Computed values

compound  space group  system  observed  theory  volume [Å3/atom]
GeTe  Pnma  -  GeTe (Fm-3m): volume 27.27 Å³/atom (diffraction)  PET-OMat-S (machine-learned potential)  29
In5N6Sc  Cm, No. 8  -  -  PET-OMAD-S (machine-learned potential)  15
O8Sn3Zr  P-4m2, No. 115  -  -  PET-OMat-S (machine-learned potential)  14
AgTa4  I4/mmm, No. 139  -  -  EAM (force field)  18
Ti2InC  P63/mmc  -  -  DFT (PBEsol)  15
ordered In0.75Ga0.25Se  Cm, No. 8  -  -  r2SCAN+D3(BJ)-ATM  28
NaYF4  R-3m  at 2.5 GPa  -  PET-OMat-S (machine-learned potential)  14
ordered Cd0.6Hg0.4Te  R3m, No. 160  -  -  DFT (PBE)  37